Computed values

GW (G0W0 from HSE06) predicts that CaMoO4 (calcium molybdate) (space group P2/c) has a calculated smallest direct gap of 5.284 eV. In the lab, CaMoO4 (I41/a) shows a band gap of 3.87 eV (powder, optical band gap). HSE06 gives ZrZnIn2N4 (space group Pm) a calculated smallest direct gap of 1.709 eV and a hole mass (harmonic mean over directions) of 0.502 m_e. PBEsol predicts that cubic boron arsenide (-1.5% axial strain in the [001] direction) has a calculated smallest direct gap of 3.057 eV. Measurements on unstrained BAs (F-43m) find a smallest direct gap of 4.12 eV (298 K, ellipsometry). HSE06 gives Cs4BeP2 (space group R-3m) a calculated smallest direct gap of 1.992 eV, a hole mass (harmonic mean over directions) of 1.254 m_e, a shear modulus (Hill average) of 6.69 GPa, a Young's modulus (Hill average) of 17.41 GPa, an elastic constant C11 of 24.60 GPa and an elastic constant C12 of 11.96 GPa. HSE06 predicts that CdPb4S3Se2 (space group I4mm) has a calculated smallest direct gap of 1.067 eV and a hole mass (harmonic mean over directions) of 0.232 m_e. r2SCAN predicts that PbCdS2 (space group R3m) (fixed CdHgS2 cell) has a calculated smallest direct gap of 1.492 eV. PBEsol gives tetragonal tungsten trioxide (space group P4/ncc) (-3% axial strain in the [110] direction) a calculated smallest direct gap of 1.266 eV. When unstrained WO3 (P21/c) is measured, the smallest direct gap is 3.5 eV (direct optical gap, photoelectrochemical). PBEsol predicts that HgZn5Se6 (space group P3m1) has a calculated smallest direct gap of 0.291 eV. HSE06 gives Cu2AgPSe4 (space group I-42m) a calculated smallest direct gap of 1.406 eV and a hole mass (harmonic mean over directions) of 0.314 m_e. LC-ωPBE gives AgBi4LaS8 (space group R3m) (fixed LaIn4AgS8 cell) a calculated smallest direct gap of 6.124 eV. r2SCAN+D4 predicts that Ca3S2Te (space group P-3m1) has a calculated smallest direct gap of 2.458 eV. SCAN predicts that ordered Mg0.5Cd0.5PbP2 (space group I-4) has a calculated smallest direct gap of 0.188 eV.